Calculated properties

CsCl-type BaO / r2SCAN / volume 18.3 Å³/atom
Pu (space group Fddd), +3.6% biaxial strain parallel to (010) / MACE-MPA-0 (machine-learned potential) / volume 18.0 Å³/atom; vs expt.: unstrained Pu (P21/m): volume = 20.04 Å³/atom (diffraction)
PtAgF4 (space group C2/m) / WC / volume 15.1 Å³/atom
CaCdPH (space group P6_3mc) / PBEsol / volume 18.3 Å³/atom